First-principles data

## BaPtIrGe₂ (I-4m2)
GGA-PBEsol results
volume per atom: 21 A^3/atom

## InAl₅AsSb₅ (P3m1), +3% biaxial strain in the (11-20) plane
GGA-PBEsol results
volume per atom: 30 A^3/atom

## scandium dioxide (C2/m), +1.5% uniaxial strain along [100]
GGA-PBEsol results
volume per atom: 10 A^3/atom

## NaCaLuH₆ (P-6), at 10 GPa
PET-OMat-S (machine-learned potential) results
volume per atom: 9 A^3/atom

## TiNbGaAl (Pmmm)
rMS-RPBEl results
volume per atom: 16 A^3/atom

## Mg₂NiAu₃ (R-3m)
DFT-LDA results
volume per atom: 17 A^3/atom

## Zr₂Al (I4/mcm)
mBEEF results
volume per atom: 21 A^3/atom

## CsCl-type CoSi (Pm-3m), +0.5% uniaxial strain along [001]
PET-OMat-S (machine-learned potential) results
volume per atom: 11 A^3/atom

## Ti2ZnSn (I4/mmm)
r²SCAN results
volume per atom: 17 A^3/atom

## RhHf (Pm-3m)
HSE12s results
volume per atom: 17 A^3/atom
observed: volume 16.80 Å³/atom (diffraction)

## Ag₃Sn (I4/mmm)
r²SCAN results
volume per atom: 19 A^3/atom
observed: Ag3Sn (Pmmn): volume 18.49 Å³/atom (diffraction)

## antiperovskite Mg₃NSb, +0.8% biaxial strain in the (001) plane
LAK results
volume per atom: 17 A^3/atom

## chalcopyrite CdGeP2 (I-42d), -0.5% uniaxial strain along [001]
optB88-vdW results
volume per atom: 23 A^3/atom
observed: unstrained CdGeP2 (I-42d): volume 22.15 Å³/atom (diffraction)

## Ca₂HgO₃ (R-3m)
GGA-PBEsol results
volume per atom: 16 A^3/atom

## Ti₂Ag₂C (R-3m)
r²SCAN results
volume per atom: 15 A^3/atom

## MoSi2-type Ti₂Pd, +1.5% biaxial strain in the (110) plane
DFT-LDA results
volume per atom: 15 A^3/atom
observed: unstrained Ti2Pd (I4/mmm): volume 16.00 Å³/atom (diffraction)